GW (G₀W₀@LDA) run on LiSr2AuO4 [P4/mmm] finished: calculated band gap = 3.07 eV
r2SCAN run on Zn3SiGe2C3S3 [P31c] finished: calculated band gap = 1.83 eV
PBEsol run on Co3N [P6322], spins ferromagnetic finished: calculated band gap = 0.00 eV
r2SCAN+SOC run on CPbSi8 [R3m] finished: calculated band gap = 0.00 eV
HSE12 run on C3Ge5PbSi7 [R3m], P = 8 GPa finished: calculated band gap = 0.00 eV
GW (G₀W₀@PBEsol) run on BaSi4O9 [P-6c2] finished: calculated band gap = 6.82 eV
HSE12s run on NiTa2W3 [C2], P = 8 GPa finished: calculated band gap = 0.00 eV
r2SCAN run on HfPb2Ti3 [P-3m1], keeping the HfTi3Sn2 lattice finished: calculated band gap = 0.00 eV
PBEsol run on Au3Co3Sn2 [Pm], +2% uniaxial strain parallel to [010] finished: calculated band gap = 0.00 eV
HSE06 run on BrRhTe [P3m1] finished: calculated band gap = 1.37 eV
HSE06 run on In3Al2P3As2 [R3m], at 2 GPa finished: calculated band gap = 1.62 eV
r2SCAN run on SnPbGe2 [Pmc21] finished: calculated band gap = 0.00 eV
DSH run on KLuS2 [R-3m] finished: calculated band gap = 4.08 eV [lab value: optical gap = 4.03 eV (at room temperature, by photoluminescence excitation, on Eu-doped single-crystalline platelets)]
DD-r2SCANH run on C20H28Br2O4 [P21/c] finished: calculated band gap = 6.72 eV
PBEsol run on Ce2FeGe4 [Amm2], +2% uniaxial strain along [100] finished: calculated band gap = 0.00 eV
HSE06 run on AsCd4ISe2 [C2] finished: calculated band gap = 1.35 eV
B3PW91 run on Cl5Rb2Tl [I4mm] finished: calculated band gap = 3.77 eV
PBEsol+DMFT run on VTiAs2 [Pmc21], on the lattice of VCrAs2 finished: calculated band gap = 0.00 eV
HSE06 run on Co3Pd2 [R-3m], AFM, alternating (11-20) planes finished: calculated band gap = 0.00 eV
HSE12 run on Pd2PtZn6 [C2/m] finished: calculated band gap = 0.00 eV
HSE06 run on La4Mg4N4O3S [Cm], biaxially strained by +4.5% in the (001) plane finished: calculated band gap = 1.64 eV
HSE06+D3(BJ) run on Hg4Se3S [Cc] finished: calculated band gap = 1.93 eV
MS1 run on BaSr5Au4Zn4As8 [C2/m] finished: calculated band gap = 0.00 eV
HSE12s run on CdHgSeTe [P4/nmm] finished: calculated band gap = 0.00 eV
HSE06 run on Au3PO4 [P-43m] finished: calculated band gap = 0.00 eV
OFR2 run on LiNCO [R3m] finished: calculated band gap = 4.74 eV
M06-SX run on Cd2Zn4Se3Te3 [P3m1] finished: calculated band gap = 1.03 eV
r2SCAN run on HfS3Zr [C2/m], +2.4% strain along [100], no Poisson relaxation finished: calculated band gap = 0.00 eV
HSE06 run on Cu2ZnTiS2Se2 [Ama2] finished: calculated band gap = 0.00 eV
revPBE0 run on CdO3Zn2 [P3m1], biaxially strained by +1.5% in the (10-10) plane finished: calculated band gap = 1.82 eV
rVV10 run on Pt2SSe5V [P3m1], ISPIN = 1 finished: calculated band gap = 0.00 eV
HSE06 run on Mn2S3 [R-3c], biaxially strained by -1.5% in the (0001) plane finished: calculated band gap = 0.00 eV